Calculated properties

1. RbSbF4 (Ama2): r2SCAN volume 18.6 A^3/atom
2. ramsdellite-type titanium(IV) oxide: r2SCAN volume 11.3 A^3/atom; vs experiment: volume 11.43 Å³/atom (diffraction)
3. In<sub>6</sub>Ga<sub>4</sub>Te<sub>25</sub> (P4/m, tetragonal): r²SCAN+rVV10 volume 33.2 A^3/atom
4. Ti<sub>2</sub>Ni<sub>2</sub>In (P4/mbm, tetragonal): r2SCAN volume 14.7 A^3/atom
5. Sc4Os6AlSi (P-3m1): r2SCAN volume 16.3 A^3/atom
6. Ra<sub>3</sub>Bi<sub>4</sub>O<sub>12</sub> (P4/mmm, tetragonal): PBEsol volume 16.9 A^3/atom
7. Cu2CdO4 (I41/a): r²SCAN+U volume 10.7 A^3/atom
8. PdTe<sub>2</sub>Cl<sub>6</sub> (P-1, triclinic): r²SCAN+rVV10 volume 27.9 A^3/atom
9. NiBi<sub>2</sub> (Fm-3m, cubic): optB88-vdW volume 24.8 A^3/atom
10. Zn<sub>2</sub>SnSiN<sub>4</sub> (I-4, tetragonal): HSE06 volume 11.8 A^3/atom
11. Ba3Bi4O12 (Pmm2): r2SCAN volume 16.4 A^3/atom
12. ScAl<sub>2</sub>N<sub>3</sub> (Cmc2<sub>1</sub>, orthorhombic): r2SCAN volume 11.5 A^3/atom
13. Mg<sub>4</sub>NiO<sub>5</sub> (I4/mmm, tetragonal): r²SCAN+U volume 9.3 A^3/atom
14. MgTiN<sub>2</sub> (R-3m, rhombohedral): r2SCAN volume 9.8 A^3/atom
15. Se<sub>8</sub>S (C2, monoclinic): r2SCAN volume 29.0 A^3/atom
16. Mg<sub>2</sub>Sb<sub>3</sub>(BF<sub>4</sub>)<sub>4</sub>F<sub>9</sub> (P3, trigonal): r²SCAN+rVV10 volume 12.7 A^3/atom